Computed values

DFT-r2SCAN predicts that hexagonal Nb$_2$Rh$_6$B (space group P6$_3$mc) has a volume of 13.8 Å³/atom. DFT (LDA) predicts that monoclinic EuIrGaSn (space group C2/m) has a volume of 20.2 Å³/atom. DFT-PBE predicts that tetragonal KAlSe$_2$ (space group I$\bar{4}$2d) has a volume of 29.8 Å³/atom. DFT-r2SCAN predicts that orthorhombic LuFe$_6$Ga$_6$ (space group Immm) has a volume of 14.0 Å³/atom. DFT-PBE gives Co2CrAl (space group Fm-3m) a volume of 11.6 Å³/atom. HSE06+D3 predicts that trigonal Na$_2$ZrCl$_6$ (space group P$\bar{3}$1m) has a volume of 24.4 Å³/atom. DFT-HSE06 gives tetragonal BaZnF$_4$ (space group I$\bar{4}$2m) a volume of 17.9 Å³/atom. In the lab, BaZnF4 (Cmc21) shows a volume of 14.85 Å³/atom (295 K, diffraction). DFT-r2SCAN gives Sr2CaBr6 (space group Pnnm) a volume of 36.4 Å³/atom. PBE0 gives CuMn2Ge2O6(OH)4 (space group P21/c) a volume of 8.9 Å³/atom. DFT-PBE predicts that rhombohedral SrCO$_3$ (space group R32) has a volume of 14.9 Å³/atom. Experimentally, SrCO3 (Pnma) has a volume of 12.95 Å³/atom (diffraction). r²SCAN+rVV10 gives BaCu2GeS4 (space group I222) a volume of 22.4 Å³/atom. In the lab, BaCu2GeS4 (P31) shows a volume of 21.65 Å³/atom (diffraction). r²SCAN+U gives orthorhombic MnPd$_2$F$_6$ (space group Aea2) a volume of 12.4 Å³/atom. DFT-HSE06 predicts that orthorhombic BaSm$_2$CoO$_5$ (space group Immm) has a volume of 14.4 Å³/atom. In experiments on it, the volume is 14.54 Å³/atom (diffraction). r²SCAN+rVV10 predicts that hexagonal MoTeSe (space group P$\bar{6}$m2) has a volume of 23.0 Å³/atom. DFT-r2SCAN gives Cs3LiPb4 (space group Cmcm) a volume of 49.9 Å³/atom. DFT-r2SCAN predicts that orthorhombic TaNbOs (space group Cmmm) has a volume of 16.5 Å³/atom. DFT-r2SCAN predicts that monoclinic Ba$_2$Zn$_3$In (space group Cm) has a volume of 27.5 Å³/atom. r²SCAN+U gives LaCeAl2O6 (space group R32) a volume of 10.8 Å³/atom. DFT-r2SCAN gives monoclinic UO$_3$ (space group P2/m) a volume of 18.6 Å³/atom. Measurements on UO3 (Pm-3m) find a volume of 18.06 Å³/atom (diffraction). DFT-r2SCAN predicts that tetragonal YZnSi (space group I4$_1$md) has a volume of 19.6 Å³/atom. r²SCANh gives orthorhombic LiCaP$_7$ (space group P2$_1$2$_1$2$_1$) a volume of 24.1 Å³/atom. DFT-r2SCAN gives CoMn2F6 (space group P-31m) a volume of 12.2 Å³/atom. r²SCAN+rVV10 predicts that Fr2ZrAs2 (space group Cmc21) has a volume of 40.0 Å³/atom. r²SCAN+U predicts that Ni2FeOsO6 (space group R3) has a volume of 10.2 Å³/atom. DFT-HSE06 predicts that hexagonal VSe (space group P6$_3$/mmc) has a volume of 18.7 Å³/atom. Experimentally, it has a volume of 16.59 Å³/atom (diffraction). DFT-r2SCAN predicts that K2Ta3Se9 (space group Cm) (no spin) has a volume of 30.7 Å³/atom. r²SCAN+rVV10 gives orthorhombic YAgSn$_2$Se$_4$ (space group Cmmm) a volume of 25.3 Å³/atom. r²SCAN+rVV10 gives tetragonal SrNd$_2$Se$_4$ (space group I$\bar{4}$2d) a volume of 26.0 Å³/atom. DFT-r2SCAN predicts that rhombohedral Ba2AuN (space group R-3m, rhombohedral) has a volume of 28.2 Å³/atom. DFT-PBE predicts that tetragonal KBrF$_4$ (space group I4/mcm) has a volume of 19.0 Å³/atom. In the lab, KBrF4 (I4/mcm) shows a volume of 17.63 Å³/atom (diffraction). DFT-PBE gives hexagonal YHTe (space group P$\bar{6}$m2) a volume of 19.6 Å³/atom. r²SCAN+U gives orthorhombic Bi$_2$FeO$_2$F$_4$ (space group Cmce) a volume of 13.3 Å³/atom.